When layered LiCoO2 (R-3m) is calculated with HSE06+D3, the isotropic modulus of rigidity is 117 GPa, the E (polycrystalline average) is 288 GPa, the aggregate Poisson's ratio is 0.235, the second-order elastic constant C11 is 443 GPa, the second-order elastic constant C12 is 115 GPa and the second-order elastic constant C13 is 75.0 GPa. In experiments on it, the shear modulus is 80 GPa (pulse-echo ultrasound), the Young's modulus is 198 GPa (pulse-echo ultrasound) and the Poisson's ratio is 0.24 (pulse-echo ultrasound).